Calculated properties

Task: estimate the DFT-LDA result for AlPO$_4$ (aluminium orthophosphate) (I$\bar{4}$).
Answer: volume 15.1 Å³/atom
Experiment gives AlPO4 (P3121) a volume of 12.86 Å³/atom (diffraction).

Q: What does r2SCAN+SOC give for K2HfF4Br2 (C2/m) (remark: doubtful)?
A: The electron band mass is 1.82 m₀.

Q: What does hybrid DFT (HSE06) give for Sn$_5$S$_2$SeTe$_2$ (C2/m) (on the lattice of Pb5S2SeTe2)?
A: The calculated bandgap energy is 0.29 eV.

Q: What does hybrid DFT (HSE06) give for Al$_{10}$TaNb (P312)?
A: The density of states N(E) averaged over approximately E$_F$ ± 0.4 eV is 0.398 states/eV per atom.

Q: What does DFT (r2SCAN) give for PbSn3TeSe3 (Amm2) (remark: doubtful: the cells may differ in a second way, such as a distortion that only some of them made, so their differences needn't come from the stated change)?
A: The maximum phonon frequency at Γ (simulation cell) is 155.5 cm⁻¹ and the mixing enthalpy with respect to Cmmm PbSn$_3$Te$_4$ and Cmmm PbSn$_3$Se$_4$ is 6.101 meV per atom.

Task: estimate the DFT-LDA result for AlB$_3$As$_2$P$_2$ (Fmm2).
Answer: volume 14.2 Å³/atom

Task: estimate the HSE06+D3 result for PtS2Cl2 (C2/m) (+2.4% uniaxial strain along [010], other dimensions held).
Answer: lowest optical phonon frequency at Γ (imaginary shown as negative) 97.80 cm⁻¹

Q: What does DFT (PBEsol) give for Cu$_3$Nb (P4/mmm)?
A: The formation energy from the elements is 0.05 eV atom⁻¹.